When wurtzite ZnTe is calculated with PET-OMat-S+D3(BJ) (machine-learned potential), the average volume per atom is 28.2 Å^3/atom. When it is measured, the volume is 27.59 Å³/atom (diffraction). When ZrHf3O8 (#38) is calculated with PET-OMAD-S (machine-learned potential), the average volume per atom is 10.9 Å^3/atom. When delafossite CoPtO2 (-1.5% (0001) biaxial strain) is calculated with PET-MAD-S 1.6 (machine-learned potential), the average volume per atom is 9.9 Å^3/atom. When La3LiAu2O6 (C2/m) is calculated with MACE-MPA-0 (machine-learned potential), the average volume per atom is 19.2 Å^3/atom. We ran LDA on Hf2SrBaO6 (#225) and found that its average volume per atom is 13.7 Å^3/atom. We ran PET-MAD-S 1.6 (machine-learned potential) on GeSnO4 (#14) and found that its average volume per atom is 10.6 Å^3/atom. We ran PBEsol on ScLiN2Br2 (#14) and found that its average volume per atom is 22.5 Å^3/atom. When RhCu (Pm-3m) (at 12 GPa) is calculated with PET-OMAD-S (machine-learned potential), the average volume per atom is 11.9 Å^3/atom. When SrAgVF6 (P-31c) is calculated with PBE+U, the average volume per atom is 16.5 Å^3/atom. We ran PET-MAD-S 1.6 (machine-learned potential) on Ga3InN4 (Pm-3m) and found that its average volume per atom is 10.3 Å^3/atom. We ran PBE on Al7Ag4Co (#10) (external pressure of 4 GPa) and found that its average volume per atom is 16.2 Å^3/atom. We ran PBE on Mn11Nd3B4 (#191) and found that its average volume per atom is 13.5 Å^3/atom. When LaAsTe (Pnma) (+3.6% biaxial strain in the (001) plane) is calculated with PBE, the average volume per atom is 30.2 Å^3/atom. In the lab, unstrained LaAsTe (Pnma) shows a volume of 28.05 Å³/atom (153 K, diffraction). We ran PBEsol on BeB12C2 (#166) and found that its average volume per atom is 7.4 Å^3/atom. We ran MACE-MPA-0 (machine-learned potential) on MoW4C5 (#8) and found that its average volume per atom is 10.2 Å^3/atom. When InRhLi2O4 (#164) is calculated with PBEsol, the average volume per atom is 12.5 Å^3/atom.